Calculations on NaCaVF6 (space group P-31c) with PBE+U yield a lattice constant a of 5.538 Å and a lattice constant c of 9.642 Å. With PBE, we obtain for CaMg2Sb2 (space group #164) (under uniaxial strain of -1% in the [11-20] direction) a lattice constant a of 4.688 Å, a lattice constant c of 7.600 Å, a density of 3.840 g/cm³, a mean distance to the nearest neighbour of 2.941 Å, a shortest distance from Ca to its first shell of neighbours of 3.267 Å and a longest distance from Ca to its first shell of neighbours of 3.286 Å. As measured, unstrained CaMg2Sb2 (Al2CaSi2 type, P-3m1) has a density of 3.95 g/cm³ (direct density measurement). As measured, unstrained CaMg2Sb2 (P-3m1) has a = 4.649, c = 7.561 Å (polycrystal, powder X-ray diffraction). With PBE, we obtain for L10-ordered IrMn a lattice constant a of 2.710 Å, a lattice constant c of 3.610 Å, a density of 15.48 g/cm³ and a mean distance to the nearest neighbour of 2.632 Å. In experiments on IrMn (P4/mmm), a = 2.726, c = 3.643 Å (diffraction). Calculations on bcc W with PBEsol yield a lattice constant a of 3.153 Å, a density of 19.47 g/cm³ and a mean distance to the nearest neighbour of 2.731 Å. When it is measured, a = 3.165 Å (cubic, 293 K, asymmetric X-ray film method) and the density is 19.3 g/cm³ (cubic). With PBEsol, we obtain for InLiO (space group #123) (under biaxial strain of +3% in the (110) plane) a lattice constant a of 2.979 Å, a lattice constant c of 4.595 Å, a density of 5.622 g/cm³, a mean distance to the nearest neighbour of 2.125 Å, a shortest distance from In to its first shell of neighbours of 2.298 Å and a longest distance from In to its first shell of neighbours of 2.298 Å. With PBE+U, we obtain for FeAl3O6 (space group Pc) a lattice constant a of 5.255 Å, a lattice constant b of 4.892 Å, a lattice constant c of 7.177 Å and a β of the conventional cell of 95.60 °. With PBEsol, we obtain for Sr2HfMnO6 (space group #123) (under biaxial strain of -2.4% in the (001) plane) (remark: not the ground state) a lattice constant a of 3.893 Å, a lattice constant c of 7.888 Å, a density of 7.011 g/cm³, a mean distance to the nearest neighbour of 2.065 Å, a shortest distance from Hf to its first shell of neighbours of 1.946 Å and a longest distance from Hf to its first shell of neighbours of 2.088 Å. Calculations on In3GaAsSb3 (space group #25) (under uniaxial strain of +0.8% in the [010] direction) with PBEsol yield a lattice constant a of 4.454 Å, a lattice constant b of 4.503 Å, a lattice constant c of 12.59 Å, a density of 5.620 g/cm³, a mean distance to the nearest neighbour of 2.709 Å and a shortest distance from Sb to its first shell of neighbours of 2.677 Å.